compound; space group; system; theory; remark; result; expt.
monoclinic S2 Se1 Sn4 Te1; Pm, no. 6; +1% (100) biaxial strain; rev-vdW-DF2; -; "longest S bond length in the first coordination shell 2.725 Å; lattice strain perpendicular to the (100) planes -1.181 %"; -
rhombohedral Ge3 N8 Sn3; R3̄m, no. 166; +1.5% (0001) biaxial strain; DFT-PBEsol; -; volume 11.9 Å³/atom; -
Pt7FeNi8; Fmmm; on the lattice of Mn7FeNi8; DFT (LDA); -; net magnetic moment μ 0.40 μ_B/atom; -
monoclinic Ge6 Si5 Sn1; C2, no. 5; +2% (010) biaxial strain; PET-MAD-S 1.6 (machine-learned potential); -; "elastic strain energy 6.663 meV atom⁻¹; average in-plane normal stress (+ tensile, − compressive) 2.290 GPa"; -
YNiAl; P-62m; -; r2SCAN+rVV10; -; calculated band gap 0.00 eV; -
wurtzite ZnS; -; -; PET-OMAD-S (machine-learned potential); -; bulk modulus K 75 GPa; bulk modulus 76.4 GPa (single crystal)
trigonal C1 Ge2 Si3; P3m1, no. 156; +2% (0001) biaxial strain; MACE-MPA-0 (machine-learned potential); -; volume 18.3 Å³/atom; -
NaLiTa2O6; R3; -; MACE-MPA-0 (machine-learned potential); without LO-TO splitting; highest phonon wavenumber at q = 0 (without LO–TO splitting) 792 cm^-1; -
trigonal Cd5 Mg1 S6; P31m, no. 157; uniaxially strained by +1% along [0001]; GLLB-SC; -; average electron effective mass 0.21 m₀; -
thortveitite-type Y₂Si₂O₇; -; +1.6% (100) biaxial strain; DFT-PBE; -; volume 13.6 Å³/atom; unstrained Y2Si2O7 (C2/m): volume 12.92 Å³/atom (280 K, diffraction)
trigonal Co3 Cu1 Ni2; P3̄m1, no. 164; -; DFT-PBE; -; "DOS within ~0.2 eV of EF 1.076 states/eV per atom; spin polarization around the Fermi energy -68.50 %; highest spin moment of any atom 1.789 μ_B"; -
AlBN2; Pmm2; at 1.5 GPa; PBE0; -; calculated direct gap Eg,dir 4.548 eV; -
trigonal Mo1 S4 W1; P3̄m1, no. 164; +1% (0001) biaxial strain; PBE+D3(BJ); -; "elastic strain energy 3.108 meV atom⁻¹; average in-plane normal stress (+ tensile, − compressive) 2.819 GPa"; -
trigonal Ca1 O3 Sr2; P3̄m1, no. 164; -; revPBE+D3; -; Debye characteristic temperature from elastic data 486.1 K; -
CdCoF4; Cmmm; spins alternating (001) planes; rSCAN; -; highest spin moment of any atom 2.757 μ_B; -
B3 ZnO; -; -1.5% (111) biaxial strain; GW (G0W0@PBE); -; calculated band gap 1.71 eV; unstrained ZnO (zinc blende, F-43m): band gap 3.27 eV
gahnite (ZnAl₂O₄); -; -2.4% (001) biaxial strain; PBEsol+U; -; average electron effective mass 0.36 m₀; -
Pb2TiSnO6; P4/mmm; -; AM05; -; minimum optical phonon frequency ω_min at the Γ point (imaginary modes negative) -179.3 cm^-1; -
trigonal C6 Hf1 Si5; P3m1, no. 156; -; GFN1-xTB (tight binding); doubtful: the cell is unstable against strain in DFT; "GH 41.10 GPa; polycrystalline Young's modulus (Hill) 114.4 GPa; elastic constant C11 342.6 GPa; elastic constant C12 110.1 GPa; elastic constant C13 80.86 GPa; elastic constant C33 357.8 GPa"; -
S4 Ta1 W1; -; ultrathin sheet, in-plane uniaxial ε = +1.5%, ⊥ shortest lattice translation, other dimensions kept constant; MACE-MPA-0 (machine-learned potential); -; minimum optical phonon frequency ω_min at the Γ point (imaginary modes negative) 83.20 cm^-1; -
orthorhombic Ag1 Al1 Li2 N2; Pmn2₁, no. 31; -; PET-OMat-S (machine-learned potential); -; volume 10.7 Å³/atom; -
tetragonal Nb1 P1; I4₁md, no. 109; -2.4% (100) biaxial strain; DFT-PBEsol; -; volume 15.1 Å³/atom; -
trigonal Ag1 Rh1 Ru2; P3m1, no. 156; -; SCAN; -; formation energy from the elements 0.16 eV per atom; -
hexagonal Cd1 S1; P6̄m2, no. 187; -; optB88-vdW; -; volume 21.5 Å³/atom; Cd1 S1 (F-43m): volume 24.81 Å³/atom (diffraction)